## rock salt SrTe
GW (G₀W₀@PBE) results
calculated smallest direct gap: 3.490 eV
experiment: smallest direct gap 3.6 eV (optical spectroscopy)

## rutile WO2
DFT (PBEsol) results
volume: 10.9 Å³ per atom
experiment: WO2 (P21/c): volume 11.09 Å³/atom (diffraction)

## As1 Ga1 In1 N1 [P3m1]
DFT (PBEsol) results
formation energy: -0.11 eV per atom

## ordered Sn0.5Si1.5Ge3Pb [P31m]
r2SCAN meta-GGA results
lattice constant a: 7.191 Å
lattice constant c: 6.906 Å
density: 5.655 g/cm³
mean distance to the nearest neighbour: 2.516 Å
shortest distance from Pb to its first shell of neighbours: 2.647 Å
longest distance from Pb to its first shell of neighbours: 2.678 Å

## ZrHfTi2O8 [P-1], -1% biaxial strain in the (001) plane
CHGNet 0.3.0 (machine-learned potential) results
energy relative to the unstrained cell: 2.192 meV/atom
mean in-plane stress, positive in tension: -2.977 GPa

## Ba2 I1 Sb1 [P4/mmm], +2.4% biaxial strain parallel to (001)
DFT (PBE) results
energy relative to the unstrained cell: 8.547 meV/atom
mean in-plane stress, positive in tension: 1.207 GPa

## I3 Sb1 [P6_3]
r2SCAN+D3(BJ) results
calculated smallest direct gap: 2.139 eV
experiment: I3 Sb1 (R-3): band gap 2.2 eV

## rock salt HfN, at 3 gigapascals
DFT (PBEsol) results
remark: without LO-TO splitting
highest zone-center phonon: 514 cm⁻¹

## O5 W1 Zr1 [I4mm], at 7.5 gigapascals
DFT-LDA results
electron effective mass: 0.41 electron masses

## MgMnBi [F-43m]
DFT (PBEsol) results
density: 7.016 g/cm³
mean distance to the nearest neighbour: 2.809 Å
lattice constant a: 6.486 Å
mean distance from the Mn site to its 8 nearest neighbours: 2.809 Å

## Mo1 O6 Sr2 Zn1 [I4/m]
DFT (PBEsol) results
density: 5.835 g/cm³
mean distance to the nearest neighbour: 2.061 Å
lattice constant a: 5.543 Å
lattice constant c: 8.012 Å
mean distance from the Zn site to its 6 nearest neighbours: 2.077 Å
experiment: a = 5.587, c = 7.986 Å (diffraction)

## ordered Cd0.75Zn0.25Te0.5Se0.5 [Cmm2], [010] axis strained uniaxially by -0.75%
DFT-LDA results
hole mass (harmonic mean over directions): 0.133 m_e
energy relative to the unstrained cell: 0.300 meV/atom
uniaxial stress, positive in tension: -0.394 GPa

## CaF2-type NiSi2
r2SCAN meta-GGA results
remark: without LO-TO splitting
highest zone-center phonon: 334 cm⁻¹

## ordered Ga1.5Al0.5O3 [R3], +1% biaxial strain parallel to (0001)
DFT (PBE) results
calculated smallest direct gap: 3.054 eV
experiment: Ga1.5Al0.5O3 (alloy, monoclinic beta, C2/m): band gap 5.15 eV (film, XPS energy loss onset)

## ordered Ge0.75Si0.25 [P3m1], -0.75% biaxial strain parallel to (0001)
DFT (PBEsol) results
remark: doubtful: the gap is so narrow that the bands may be crossed or inverted
calculated band gap: 0.12 eV

## Pt2 Se6 Ti1 [P-3m1], uniaxial ε_[1-100] = +2.4%, ε_⊥ = 0
DFT-LDA results
density of states within about 0.2 eV of the Fermi level: 0.269 states/eV per atom